Simulation summary

According to PET-OMAD-S (machine-learned potential), B19 IrW has an atomic volume of 14.7 Å3/atom. As measured, IrW (Pmma) has a volume of 14.78 Å³/atom (diffraction). According to DFT-HSE06, Al3GaIn3N7 in R3m has an atomic volume of 12.6 Å3/atom. At the rVV10 level, CoZnS2 in P-4m2 shows an atomic volume of 19.1 Å3/atom. According to DFT-r2SCAN, NiAs-type BaO (P = 16 GPa) has an atomic volume of 17.6 Å3/atom. At the DFT-PBEsol level, HgCuCs4As2 in C2/m shows an atomic volume of 34.5 Å3/atom. According to BEEF-vdW, Ga4P3N in Pm-3m has an atomic volume of 15.7 Å3/atom. According to DFT-r2SCAN, Co4LuNaO8 in F-43m has an atomic volume of 10.3 Å3/atom. At the r²SCAN+rVV10 level, Nb4Ti in C2/m (-1.6% [100] uniaxial strain) shows an atomic volume of 17.6 Å3/atom. According to DFT-PBEsol, HgPbSe2 in R-3m has an atomic volume of 25.5 Å3/atom. According to rVV10, PdSe in R-3m has an atomic volume of 20.5 Å3/atom. As measured, PdSe (P42/mbc) has a volume of 19.50 Å³/atom (153 K, diffraction). At the DFT-r2SCAN level, Ta2VTiHfC5 in Pm shows an atomic volume of 10.8 Å3/atom. At the Stillinger-Weber (force field) level, HgZnSeTe in Pmn21 (-0.5% uniaxial strain along [100]) shows an atomic volume of 27.8 Å3/atom. According to DFT-r2SCAN, Co2Ir in Fd-3m has an atomic volume of 12.1 Å3/atom. At the DFT (LDA) level, PbIr2 in Pnma shows an atomic volume of 16.7 Å3/atom. At the DFT-r2SCAN level, RhZrAs in P4/nmm shows an atomic volume of 20.0 Å3/atom. According to SevenNet-0 (machine-learned potential), MoP2 in Cmc21 (-0.8% isotropic strain within the (001) plane) has an atomic volume of 14.8 Å3/atom. According to PET-OMat-S (machine-learned potential), PbMnTeO6 in P312 (remark: not the ground state) has an atomic volume of 14.2 Å3/atom. According to rVV10, C5H5BrClN in Pca21 (P = 1.5 GPa) has an atomic volume of 11.4 Å3/atom. Experimentally, C5H5BrClN (Pca21) at ambient pressure has a volume of 12.89 Å³/atom (297 K, diffraction). According to DFT-r2SCAN, Rh6CoTa in P4/mmm has an atomic volume of 13.9 Å3/atom. At the DFT-r2SCAN level, Pt4W in I4/m shows an atomic volume of 15.3 Å3/atom. At the DFT-r2SCAN level, Ga3InBSb5 in R3m shows an atomic volume of 27.9 Å3/atom. According to DFT-PBEsol, Zn2Sn3Te5 in R-3m has an atomic volume of 27.4 Å3/atom. According to DFT-r2SCAN, pyrochlore Mo2Y2O7 has an atomic volume of 12.3 Å3/atom. In experiments on it, the volume is 12.17 Å³/atom (diffraction). According to PET-OMat-S+D3(BJ) (machine-learned potential), Bi2SbTe3 in P-3m1 (-4.5% [0001] uniaxial strain) has an atomic volume of 32.6 Å3/atom. According to B1WC, PbO in Amm2 has an atomic volume of 23.9 Å3/atom. As measured, PbO (P4/nmm) has a volume of 19.64 Å³/atom (diffraction). According to DFT-PBEsol, ZrSrO3 in Cmcm (P = 7.5 GPa) has an atomic volume of 13.2 Å3/atom. As measured, ZrSrO3 (Pnma) at ambient pressure has a volume of 13.79 Å³/atom (diffraction). At the DFT-HSE06 level, HgPb3SSe3 in Cm shows an atomic volume of 29.5 Å3/atom. At the DFT-PBEsol level, AuAg7Ca2P4 in Pm (+1.2% isotropic strain within the (001) plane) shows an atomic volume of 18.2 Å3/atom. At the rVV10 level, CSe2 in Cmce shows an atomic volume of 27.9 Å3/atom. At the r²SCAN-L level, PtAgIr6 in P4/mmm shows an atomic volume of 15.0 Å3/atom. According to HSE12, PtRu5W2 in Amm2 has an atomic volume of 13.9 Å3/atom. According to LAK, TiZrHf2O8 in P-42m has an atomic volume of 11.0 Å3/atom.